Simulation summary

SevenNet-0+D3(BJ) (machine-learned potential) predicts that orthorhombic InGaS2Se (#36) (-0.75% [010] uniaxial strain) has a volume of 23 Å³/atom. HISS gives tetragonal BaSe2S (#113) (-1% [100] uniaxial strain) a calculated band gap of 2.3 eV. r2SCAN+D3(BJ) predicts that tetragonal Mg5SeTe4 (#119) (in the unit cell of Mg5STe4) has a static dielectric constant of 7. r²SCAN gives trigonal LaSc2NC2 (#164) a lowest optical phonon at the zone centre (negative if imaginary) of 118.3 cm⁻¹. r²SCAN predicts that tetragonal HfAlC2 (#123) (-2.4% [001] uniaxial strain) (remark: without LO-TO splitting) has a highest zone-center phonon of 722 cm-1. PET-MAD-S 1.6+D3(BJ) (machine-learned potential) predicts that cubic LiHfIrGe (#216) has a volume of 15 Å³/atom. GGA-PBEsol predicts that rhombohedral ScAgSeTe (#166) has a formation energy of -0.9 eV/atom. SevenNet-0 (machine-learned potential) predicts that orthorhombic Hg4SSe3 (#47) has a formation energy of 0.0 eV/atom. r2SCAN+rVV10 gives RhNi (P4/mmm) a volume of 12 Å³/atom. rMS-RPBEl gives CaFe2O4-type SrIn2O4 (remark: doubtful: it includes the strain energy of another functional's geometry) a formation energy of -1.8 eV/atom. GGA-PBEsol gives tetragonal CsRbK4Te2H2 (#139) (-1.5% [110] uniaxial strain) a calculated smallest direct gap of 2.285 eV. In the lab, SiO2 (P42/mnm) shows a highest zone-centre phonon of 966.2 cm⁻¹ (Raman). GGA-PBEsol gives SiO2 (I4/m) (remark: without LO-TO splitting) a highest zone-center phonon of 957 cm-1. GGA-PBEsol predicts that Y2Ir3Zn (R-3m) has a volume of 17 Å³/atom. SCAN+rVV10 predicts that OsO4 (I-42m) (at 8 GPa) has a calculated smallest direct gap of 3.088 eV. GFN1-xTB (tight binding) predicts that trigonal InGa4AlN6 (#156) has an elastic constant C44 of 36.90 GPa, a Poisson's ratio (Hill average) of 0.289, a Vickers hardness (empirical estimate) of 6.994 GPa, a longitudinal speed of sound in a polycrystal of 5.491 km/s, a transverse speed of sound in a polycrystal of 2.990 km/s and an elastic Debye temperature of 417.2 K. GGA-PBEsol gives monoclinic K2LuGaO4 (#10) (remark: without LO-TO splitting) a highest zone-center phonon of 546 cm-1. r²SCAN gives SrCuO2 (Cmcm) a longest distance from Sr to its first shell of neighbours of 2.671 Å. r²SCAN gives orthorhombic Ti2ZnGe3 (#38) (+1% biaxial strain parallel to (100)) (remark: without LO-TO splitting) a highest zone-center phonon of 305 cm-1. AM05 gives tetragonal AgInSn2 (#123) a volume of 24 Å³/atom. LDA predicts that cubic VRuAs (#216) (remark: doubtful: the gap is so narrow that the bands may be crossed or inverted) has a calculated band gap of 0.1 eV. MS0 gives NbRu3 (P63/mmc) a density of states within about 0.2 eV of the Fermi level of 1.344 states/eV per atom. PBEsol+SOC predicts that tetragonal MgMnPt4Au2N2 (#139) (remark: not the ground state) has a density of states within about 0.2 eV of the Fermi level of 0.312 states/eV per atom, a largest spin moment on one atom of 3.337 μB and a largest orbital moment on one atom, in size of 0.018 μB. SevenNet-l3i5 (machine-learned potential) gives tetragonal MnAg8 (#139) (remark: not the ground state) an elastic constant C44 of 32.01 GPa, a Poisson's ratio (Hill average) of 0.394, a longitudinal speed of sound in a polycrystal of 3.697 km/s, a transverse speed of sound in a polycrystal of 1.550 km/s and an elastic Debye temperature of 199.7 K. mBEEF predicts that monoclinic CsRbLi2Zn2S4 (#5) has a formation energy of -1.2 eV/atom.